| Crystal | Space group | Method | Remark | net magnetization [Bohr magnetons per atom] | experimental value |
|---|---|---|---|---|---|
| FeSiO3 | Pbca | BLYP | in its own antiferromagnetic order | 0.00 | - |
| MnP-type IrSi | Pnma | B3LYP | - | 0.00 | - |
| Mg₂EuSb₂ | #164 | PBE0 | in its own antiferromagnetic order | 0.00 | saturation moment per atom 1.4 μB (trigonal CaAl2Si2-type, single crystal, in a saturating field, 1.8 K, isothermal magnetization up to 5.5 T) |
| columbite Nb₂NiO₆ | - | r²SCAN+U | - | 0.22 | - |
| MAX-phase AlCr₂C | - | AM05 | - | 0.00 | - |
| MnCu₆La₄S₁₀ | #2 | RPBE | in its own antiferromagnetic order | 0.00 | - |
| Fe₄O₅ | #63 | PBE+U | in its own antiferromagnetic order | 0.00 | - |
| USi₂ | #141 | SCAN | in its own antiferromagnetic order | 0.00 | - |
| CoFe2O4 | Imma | DFT (r2SCAN) | - | 0.43 | CoFe2O4 (spinel, Fd-3m): saturation moment per atom 0.529 μB (0 K) |
| Rh₂Sm | #227 | DFT (r2SCAN) | 4f moments left out | 0.00 | saturation moment per atom 0.177 μB (cubic Laves) |
| pyrite FeS2 | Pa-3 | r²SCAN0 | - | 0.00 | - |
| PtCe | #63 | SCAN | in its own antiferromagnetic order | 0.00 | - |
| Fe₄Bi₂O₉ | #55 | DFT-PBE | in its own antiferromagnetic order | 0.00 | - |
| BaTm2CuO5 | Pnma | r²SCANh | in its own antiferromagnetic order; 4f moments left out | 0.00 | - |
| tongbaite (Cr₃C₂) | - | revTPSS | - | 0.00 | - |
| Ta | #229 | AM05 | - | 0.00 | - |
| Fe2P-type Pd₂Ge | - | rVV10 | - | 0.00 | - |
| WNiBa₂O₆ | #225 | optB86b-vdW | in its own antiferromagnetic order | 0.00 | - |
| perovskite OsNaO₃ | - | MS2 | in its own antiferromagnetic order | 0.00 | - |
| IrEuGe₃ | #107 | AM05 | in its own antiferromagnetic order | 0.00 | saturation moment per atom 1.4 μB (single crystal, in a saturating field, high-field magnetization) |
| L21 MnRu₂Ge | - | hybrid DFT (HSE06) | in its own antiferromagnetic order | 0.00 | - |
| Co2B | I4/mcm | r²SCAN0 | in its own antiferromagnetic order | 0.00 | saturation moment per atom 0.507 μB (Al2Cu type, bulk magnetic measurements) |
| B20 CoSi | #198 | optB88-vdW | - | 0.00 | - |
| Au₂V | #63 | optB86b-vdW | in its own antiferromagnetic order | 0.00 | - |